Simulation summary

| Crystal | Space group | Functional | Remark | Formation energy [eV per atom] | lab value |
|---|---|---|---|---|---|
| Ti2WAl5 | Pmmm, orthorhombic | HSE | - | -0.34 | - |
| YOsGe3 | I4mm, tetragonal | rev-vdW-DF2 | - | -0.32 | - |
| Ti6MoWGe4 | C2/m | PET-OMat-S (machine-learned potential) | - | -0.47 | - |
| Hf3C2N | P-3m1 | vdW-DF-C09 | - | -1.53 | - |
| Ta3Ge2Sn | P3m1 | PET-OMat-S (machine-learned potential) | - | 0.41 | - |
| yavapaiite-type BaGeP2O8 | C2/m, monoclinic | SevenNet-0 (machine-learned potential) | - | -2.39 | - |
| NaClF2 | P6_3/mmc, hexagonal | r²SCAN | - | -1.73 | - |
| CaZnSi2N4 | I-4, tetragonal | WC | doubtful: it includes the strain energy of another functional's geometry | -1.01 | - |
| NaCdClBr2 | P21/m | GGA-PBEsol | - | -1.31 | - |
| MoP | Pnma, orthorhombic | DFT-LDA | - | -0.69 | - |
| AgInTe2 | P-4m2, tetragonal | revTPSS | - | -0.17 | AgInTe2 (I-42d): formation enthalpy = -115.1 kJ/mol (powder, 298 K, solid-state EMF at 420-489 K) |
| Ga3AlAs4 | Pmm2, orthorhombic | DFT-LDA | doubtful: it includes the strain energy of another functional's geometry | -0.35 | - |